Computed values

Formula	Symmetry	Case	Theory	Result	observed
Sc2Ge2Te5	P-3m1	at 6 GPa	GW (G0W0@PBE)	computed direct band gap 0.580 eV	-
Sn2SiN4	Fd-3m	-	MACE-MPA-0 (machine-learned potential)	GH 122.6 GPa; VRH-averaged elastic modulus E 304.3 GPa; C11 342.9 GPa; C12 122.7 GPa; C44 131.7 GPa; isotropic Poisson ratio (VRH) 0.241	-
thortveitite-type magnesium diarsenate	-	ε_[100] = -2%, uniaxial	PET-OMat-S (machine-learned potential)	mean atomic volume 12 Å^3/atom	unstrained Mg2As2O7 (C2/m): volume = 11.77 Å³/atom (diffraction)
TiWO5	Pmma	-	DFT (PBE)	mean atomic volume 12 Å^3/atom	-